{"compound": "Zn2Pb2AsP2Sb", "space_group": "No. 5", "method": "DFT (r2SCAN)", "mass density [g cm⁻³]": 6.258, "average distance from each atom to its closest neighbor [angstrom]": 2.497, "lattice parameter along the a axis [angstrom]": 13.44, "b-axis lattice constant [angstrom]": 5.934, "unit-cell edge length c [angstrom]": 5.954, "∠(a, c) of the conventional cell [degrees]": 116.1}
{"compound": "ordered YP0.5Sb0.5", "space_group": "No. 123", "method": "DFT-PBEsol", "mass density [g cm⁻³]": 5.399, "average distance from each atom to its closest neighbor [angstrom]": 2.939, "lattice parameter along the a axis [angstrom]": 4.156, "unit-cell edge length c [angstrom]": 5.884, "average Y-site bond length (6 nearest neighbors) [angstrom]": 2.940}
{"compound": "In2Ga2NAs3", "space_group": "P3m1", "method": "DFT (r2SCAN)", "mass density [g cm⁻³]": 5.586, "average distance from each atom to its closest neighbor [angstrom]": 2.368, "lattice parameter along the a axis [angstrom]": 3.973, "unit-cell edge length c [angstrom]": 13.22, "average N-site bond length (4 nearest neighbors) [angstrom]": 2.293}
{"compound": "NiPd2O4", "space_group": "No. 65", "method": "DFT (r2SCAN)", "mass density [g cm⁻³]": 6.871, "average distance from each atom to its closest neighbor [angstrom]": 1.948, "lattice parameter along the a axis [angstrom]": 6.760, "b-axis lattice constant [angstrom]": 8.202, "unit-cell edge length c [angstrom]": 2.925, "mean Ni–neighbor distance (6 nearest neighbors) [angstrom]": 1.900}
{"compound": "Hf2Ti2CN", "space_group": "No. 65", "method": "DFT (r2SCAN)", "mass density [g cm⁻³]": 9.305, "average distance from each atom to its closest neighbor [angstrom]": 2.154, "lattice parameter along the a axis [angstrom]": 7.033, "b-axis lattice constant [angstrom]": 7.605, "unit-cell edge length c [angstrom]": 3.195, "average Ti-site bond length (3 nearest neighbors) [angstrom]": 2.121}
{"compound": "Dy2O2Se", "space_group": "P-3m1", "method": "DFT-PBEsol", "mass density [g cm⁻³]": 8.607, "average distance from each atom to its closest neighbor [angstrom]": 2.393, "lattice parameter along the a axis [angstrom]": 3.793, "unit-cell edge length c [angstrom]": 6.751, "average Dy-site bond length (4 nearest neighbors) [angstrom]": 2.258, "measured": "a = 3.832 Å (single crystal, 100 K, single-crystal X-ray diffraction)"}
{"compound": "InAl2GaAsBi3", "space_group": "No. 6", "method": "DFT (r2SCAN)", "mass density [g cm⁻³]": 6.278, "average distance from each atom to its closest neighbor [angstrom]": 2.639, "lattice parameter along the a axis [angstrom]": 7.704, "b-axis lattice constant [angstrom]": 4.428, "unit-cell edge length c [angstrom]": 7.729, "∠(a, c) of the conventional cell [degrees]": 109.4}
{"compound": "Ga6P3SbAs2", "space_group": "No. 8", "method": "hybrid DFT (HSE06)", "mass density [g cm⁻³]": 4.809, "average distance from each atom to its closest neighbor [angstrom]": 2.407, "lattice parameter along the a axis [angstrom]": 14.83, "b-axis lattice constant [angstrom]": 3.981, "unit-cell edge length c [angstrom]": 9.517, "∠(a, c) of the conventional cell [degrees]": 105.9}
{"compound": "GaAl2BSb4", "space_group": "Pmm2", "method": "DFT (r2SCAN)", "mass density [g cm⁻³]": 4.913, "average distance from each atom to its closest neighbor [angstrom]": 2.487, "lattice parameter along the a axis [angstrom]": 4.178, "b-axis lattice constant [angstrom]": 8.401, "unit-cell edge length c [angstrom]": 5.986, "average distance from the Sb site to its first coordination shell [angstrom]": 2.532}
{"compound": "K3Sr3P2Sb", "space_group": "P-62m", "method": "DFT (r2SCAN)", "mass density [g cm⁻³]": 3.154, "average distance from each atom to its closest neighbor [angstrom]": 3.275, "lattice parameter along the a axis [angstrom]": 8.414, "unit-cell edge length c [angstrom]": 4.842, "average K-site bond length (12 nearest neighbors) [angstrom]": 3.619}
{"compound": "La2Y3LiS8", "space_group": "No. 1", "method": "DFT (r2SCAN)", "mass density [g cm⁻³]": 4.373, "average distance from each atom to its closest neighbor [angstrom]": 2.733, "lattice parameter along the a axis [angstrom]": 7.250, "b-axis lattice constant [angstrom]": 7.352, "unit-cell edge length c [angstrom]": 7.388, "mean La–neighbor distance (8 nearest neighbors) [angstrom]": 2.978}
{"compound": "Pb7SnTe8", "space_group": "No. 225", "method": "DFT (r2SCAN)", "mass density [g cm⁻³]": 7.773, "average distance from each atom to its closest neighbor [angstrom]": 3.245, "lattice parameter along the a axis [angstrom]": 13.03, "average Te-site bond length (6 nearest neighbors) [angstrom]": 3.258}
{"compound": "ZnSn", "space_group": "No. 12", "method": "DFT-PBEsol", "mass density [g cm⁻³]": 7.211, "average distance from each atom to its closest neighbor [angstrom]": 2.830, "lattice parameter along the a axis [angstrom]": 6.084, "b-axis lattice constant [angstrom]": 3.534, "unit-cell edge length c [angstrom]": 4.422, "∠(a, c) of the conventional cell [degrees]": 116.9}
{"compound": "CdAsBr", "space_group": "No. 11", "method": "rVV10", "mass density [g cm⁻³]": 5.046, "average distance from each atom to its closest neighbor [angstrom]": 2.625, "mean As–neighbor distance (3 nearest neighbors) [angstrom]": 2.578}
{"compound": "alpha-CaF2", "system": "relaxed from Immm", "method": "DFT (r2SCAN)", "mass density [g cm⁻³]": 3.201, "average distance from each atom to its closest neighbor [angstrom]": 2.361, "lattice parameter along the a axis [angstrom]": 5.451, "d_min(Ca–any atom) [angstrom]": 2.361, "measured": "density = 3.18 g/cm³ (cubic, 293 K), a = 5.464 Å (fcc, 298 K)"}
{"compound": "Hf2TiAu9", "space_group": "P-3m1", "method": "DFT (r2SCAN)", "mass density [g cm⁻³]": 16.56, "average distance from each atom to its closest neighbor [angstrom]": 2.940, "lattice parameter along the a axis [angstrom]": 5.908, "unit-cell edge length c [angstrom]": 7.223, "mean Ti–neighbor distance (12 nearest neighbors) [angstrom]": 2.951, "mean Hf–neighbor distance (12 nearest neighbors) [angstrom]": 2.953}
{"compound": "La3Zn2Ge", "space_group": "No. 123", "method": "DFT (r2SCAN)", "mass density [g cm⁻³]": 6.471, "average distance from each atom to its closest neighbor [angstrom]": 3.218, "lattice parameter along the a axis [angstrom]": 3.737, "unit-cell edge length c [angstrom]": 11.40, "average Ge-site bond length (8 nearest neighbors) [angstrom]": 3.243}
{"compound": "RbYS2", "space_group": "No. 164", "method": "hybrid DFT (HSE06)", "mass density [g cm⁻³]": 3.584, "average distance from each atom to its closest neighbor [angstrom]": 2.916, "lattice parameter along the a axis [angstrom]": 4.033, "unit-cell edge length c [angstrom]": 7.844, "average Rb-site bond length (6 nearest neighbors) [angstrom]": 3.366}
{"compound": "Ba4PdP", "space_group": "No. 10", "method": "DFT (r2SCAN)", "mass density [g cm⁻³]": 3.864, "average distance from each atom to its closest neighbor [angstrom]": 3.157, "mean Pd–neighbor distance (6 nearest neighbors) [angstrom]": 3.203}
{"compound": "La2W4Si3GeC2", "space_group": "No. 107", "method": "DFT (r2SCAN)", "mass density [g cm⁻³]": 10.00, "average distance from each atom to its closest neighbor [angstrom]": 2.338, "lattice parameter along the a axis [angstrom]": 5.986, "unit-cell edge length c [angstrom]": 11.07, "mean Si–neighbor distance (5 nearest neighbors) [angstrom]": 2.570, "mean Ge–neighbor distance (5 nearest neighbors) [angstrom]": 2.626}
{"compound": "Hf3TaN3", "space_group": "No. 160", "method": "DFT (r2SCAN)", "mass density [g cm⁻³]": 13.92, "average distance from each atom to its closest neighbor [angstrom]": 2.218, "lattice parameter along the a axis [angstrom]": 3.171, "unit-cell edge length c [angstrom]": 31.16, "average Ta-site bond length (6 nearest neighbors) [angstrom]": 2.195}
{"compound": "CsZnP", "space_group": "No. 194", "method": "DFT (r2SCAN)", "mass density [g cm⁻³]": 4.481, "average distance from each atom to its closest neighbor [angstrom]": 2.830, "lattice parameter along the a axis [angstrom]": 4.096, "unit-cell edge length c [angstrom]": 11.69, "average Cs-site bond length (12 nearest neighbors) [angstrom]": 3.760}
{"compound": "CsAgSeF6", "space_group": "No. 149", "method": "DFT (r2SCAN)", "mass density [g cm⁻³]": 3.743, "average distance from each atom to its closest neighbor [angstrom]": 2.124, "lattice parameter along the a axis [angstrom]": 6.054, "unit-cell edge length c [angstrom]": 6.062, "average Ag-site bond length (6 nearest neighbors) [angstrom]": 2.451}
{"compound": "Ba3InO", "space_group": "No. 221", "system": "biaxially strained by +1% in the (001) plane", "method": "DFT (r2SCAN)", "mass density [g cm⁻³]": 5.343, "average distance from each atom to its closest neighbor [angstrom]": 2.982, "smallest first-neighbour distance of oxygen [angstrom]": 2.727, "longest O bond length in the first coordination shell [angstrom]": 2.781, "out-of-plane strain ε⊥ for the (001) orientation [%]": -0.946}
{"compound": "Hf2Ti2P", "space_group": "No. 164", "method": "DFT (r2SCAN)", "mass density [g cm⁻³]": 8.379, "average distance from each atom to its closest neighbor [angstrom]": 2.667, "lattice parameter along the a axis [angstrom]": 3.327, "average P-site bond length (6 nearest neighbors) [angstrom]": 2.551}
{"compound": "Ga6N2P2SbAs", "space_group": "No. 1", "method": "DFT (r2SCAN)", "mass density [g cm⁻³]": 5.312, "average distance from each atom to its closest neighbor [angstrom]": 2.134, "lattice parameter along the a axis [angstrom]": 6.427, "b-axis lattice constant [angstrom]": 6.430, "unit-cell edge length c [angstrom]": 6.482, "average distance from the Ga site to its first coordination shell [angstrom]": 2.042}
{"compound": "Cd3SeSTe", "space_group": "C2221", "method": "hybrid DFT (HSE06)", "mass density [g cm⁻³]": 5.362, "average distance from each atom to its closest neighbor [angstrom]": 2.627, "lattice parameter along the a axis [angstrom]": 6.211, "b-axis lattice constant [angstrom]": 18.49, "unit-cell edge length c [angstrom]": 6.210, "mean Se–neighbor distance (4 nearest neighbors) [angstrom]": 2.679}
{"compound": "LaCaSi4", "space_group": "P6/mmm", "method": "DFT (r2SCAN)", "mass density [g cm⁻³]": 3.849, "average distance from each atom to its closest neighbor [angstrom]": 2.643, "lattice parameter along the a axis [angstrom]": 4.090, "unit-cell edge length c [angstrom]": 8.676, "average La-site bond length (6 nearest neighbors) [angstrom]": 3.247}
{"compound": "Y2Au2Al", "space_group": "No. 65", "method": "DFT (r2SCAN)", "mass density [g cm⁻³]": 8.847, "average distance from each atom to its closest neighbor [angstrom]": 2.789, "lattice parameter along the a axis [angstrom]": 4.530, "b-axis lattice constant [angstrom]": 13.97, "unit-cell edge length c [angstrom]": 3.551, "average Al-site bond length (2 nearest neighbors) [angstrom]": 2.641}
{"compound": "FeB-type HfSi", "method": "DFT (r2SCAN)", "mass density [g cm⁻³]": 10.16, "average distance from each atom to its closest neighbor [angstrom]": 2.576, "lattice parameter along the a axis [angstrom]": 6.860, "b-axis lattice constant [angstrom]": 3.771, "unit-cell edge length c [angstrom]": 5.222, "average Hf-site bond length (7 nearest neighbors) [angstrom]": 2.744, "measured": "density = 10.27 g/cm³ (FeB type), a = 6.889, b = 3.772, c = 5.223 Å (diffraction, on the paper's own axes)"}
{"compound": "Nb3VAu4Al4", "space_group": "No. 12", "method": "DFT (r2SCAN)", "mass density [g cm⁻³]": 10.28, "average distance from each atom to its closest neighbor [angstrom]": 2.662, "lattice parameter along the a axis [angstrom]": 13.90, "b-axis lattice constant [angstrom]": 4.436, "unit-cell edge length c [angstrom]": 7.714, "∠(a, c) of the conventional cell [degrees]": 123.7}
{"compound": "2H-Ag", "system": "biaxially strained by -2% in the (11-20) plane", "method": "DFT (r2SCAN)", "mass density [g cm⁻³]": 10.49, "average distance from each atom to its closest neighbor [angstrom]": 2.863, "smallest first-neighbour distance of silver [angstrom]": 2.863, "longest Ag bond length in the first coordination shell [angstrom]": 2.967, "out-of-plane strain ε⊥ for the (11-20) orientation [%]": 2.812, "measured": "unstrained Ag (cubic close-packed, Fm-3m): density = 10.5 g/cm³"}